LDA run on Si3C2 [Cm], -0.8% biaxial strain in the (001) plane finished: D(E) averaged from about 0.2 eV below to about 0.2 eV above EF = 0.143 states/eV per atom
r2SCAN run on In2Ga5As6Sb [No. 160] (remark: without LO-TO splitting) finished: highest-frequency Γ mode without LO–TO splitting = 271 cm^-1
TASK run on 2H-Si0.5Ge0.5 finished: calculated smallest direct gap = 1.241 eV
PET-MAD-S 1.6 (machine-learned potential) run on Cu6ZnGa [P-6m2] (remark: without LO-TO splitting) finished: highest-frequency Γ mode without LO–TO splitting = 241 cm^-1
PBEsol run on ordered Mg0.4Cd0.4Zn0.2Se [No. 44] (remark: doubtful) finished: mean electronic dielectric constant ε∞ = 6.278, κl,avg (300 K) = 5.081 W m-1 K-1, average lattice thermal conductivity of the isotopically pure crystal at room temperature = 5.206 W m-1 K-1, n_avg (long-wavelength limit, mean over directions) = 2.506
HSE06 run on ordered SnTe0.25Se0.25S1.5 [No. 160] finished: density = 4.775 g/cm^3, average nearest-neighbor distance ⟨dNN⟩ = 2.611 Å, unit cell dimension a = 7.651 Å, c = 17.98 Å, average distance between Se and its 3 nearest neighbours = 2.704 Å, average distance between Te and its 3 nearest neighbours = 2.866 Å
r2SCAN run on Sr6SeTe5 [No. 12] finished: frequency of the lowest Γ-point optical mode (negative values denote imaginary frequencies) = 66.15 cm^-1, κl,avg (300 K) = 5.290 W m-1 K-1, average lattice thermal conductivity of the isotopically pure crystal at room temperature = 5.397 W m-1 K-1
PBEsol run on SrInAlSe4 [P4/nbm] finished: εs = 10.5
LDA run on NbIrCo2 [No. 123] finished: D(E) averaged from about 0.2 eV below to about 0.2 eV above EF = 0.852 states/eV per atom, mean Fermi velocity ⟨vF⟩ = 3.195 10⁵ m/s
PBEsol run on NbVCu2Ge4 [No. 99] finished: atomic volume = 14.3 Å³ per atom
HSE06 run on RbInSbH [No. 156], on the lattice of RbGaSbH finished: calculated Eg = 1.91 eV
PBEsol run on ordered Zr0.5Ti0.5Si [No. 26] finished: atomic volume = 16.0 Å³ per atom
PBEsol run on V4AuC2S [No. 187] finished: ρ(300 K) = 40.5 micro-ohm cm
HSE06 run on Mg3ZnCd2Cl6 [C2/m] (remark: doubtful: the cell and its end members may not have kept one structure) finished: alloy formation enthalpy from the R-3m parent compounds MgCdCl2 and MgZnCl2 = -0.381 meV atom⁻¹
PBEsol run on zinc-blende BeSe, +0.8% biaxial strain in the (110) plane finished: energy difference ΔE with respect to the unstrained lattice = 0.967 meV atom⁻¹, mean biaxial stress (tension positive) = 1.411 GPa
PBEsol run on Ti2Al [No. 194] finished: atomic volume = 16.1 Å³ per atom
MACE-MPA-0 (machine-learned potential) run on Si5C3 [No. 38], at 12 GPa finished: atomic volume = 11.3 Å³ per atom
r2SCAN+SOC run on Zr2VAl3 [No. 166] finished: net spin moment = 0.21 μB per atom
MACE-MPA-0 (machine-learned potential) run on ScNi4Cu [No. 216], at 2 GPa finished: atomic volume = 12.6 Å³ per atom
HSE06 run on MoO3 [No. 57] finished: atomic volume = 14.1 Å³ per atom; vs experiment: MoO3 (Pnma): volume 12.69 Å³/atom (diffraction)
PET-OMAD-S (machine-learned potential) run on Hf2PdCu3 [No. 99] finished: C44 = 59.64 GPa, Poisson's ratio (Hill) = 0.364
GFN1-xTB (tight binding) run on Be3HgTe4 [No. 215], -3% biaxial strain in the (110) plane finished: energy difference ΔE with respect to the unstrained lattice = 21.78 meV atom⁻¹, mean biaxial stress (tension positive) = -4.972 GPa
HSE06 run on MgCu2SiS4 [No. 121], +0.75% biaxial strain in the (001) plane finished: calculated smallest direct gap = 2.941 eV; vs experiment: unstrained MgCu2SiS4 (orthorhombic, Pmn21): band gap 3.2 eV
HSE06 run on In4BiSb3 [No. 107], at 1.5 GPa finished: D(E) averaged from about 0.2 eV below to about 0.2 eV above EF = 0.203 states/eV per atom
PBEsol run on SrMg2Sb2 [P-3m1] finished: frequency of the highest optical mode at Γ in the computed cell = 247.4 cm^-1
HSE06 run on matlockite (PbFCl) [No. 129] finished: atomic volume = 20.7 Å³ per atom; vs experiment: volume 20.40 Å³/atom (diffraction)
PBEsol run on ordered In0.5Ga1.5Ge2O7 [No. 166] (remark: doubtful) finished: mh* (harmonic average over directions) = 1.706 m_e
PBEsol run on LiNbS3 [No. 161] (remark: doubtful) finished: mean electronic dielectric constant ε∞ = 19.16, n_avg (long-wavelength limit, mean over directions) = 4.378
PET-MAD-S 1.6+D3(BJ) (machine-learned potential) run on KLiSnS2 [No. 12] finished: formation energy = -1.17 eV per atom
PBEsol run on Mn6GaSn2Si3 [Cmmm], at 16 GPa finished: unit cell dimension a = 3.968 Å, lattice parameter b = 11.86 Å, c = 5.948 Å, density = 8.553 g/cm^3, average nearest-neighbor distance ⟨dNN⟩ = 2.396 Å, shortest Mn nearest-neighbour distance = 2.333 Å
HSE06 run on AgInTe2O8 [No. 12] finished: calculated Eg = 1.95 eV
PBEsol run on Cu2AuZn3 [No. 123] finished: frequency of the lowest Γ-point optical mode (negative values denote imaginary frequencies) = 70.20 cm^-1